Formula; Theory; Lattice constant a [Å]; Lattice constant b [Å]; Lattice constant c [Å]; observed
thio-LISICON Li₄GeS₄; vdW-DF2; 14.160; 7.862; 6.360; a = 14.034, b = 7.755, c = 6.15 Å (diffraction, on the paper's own axes)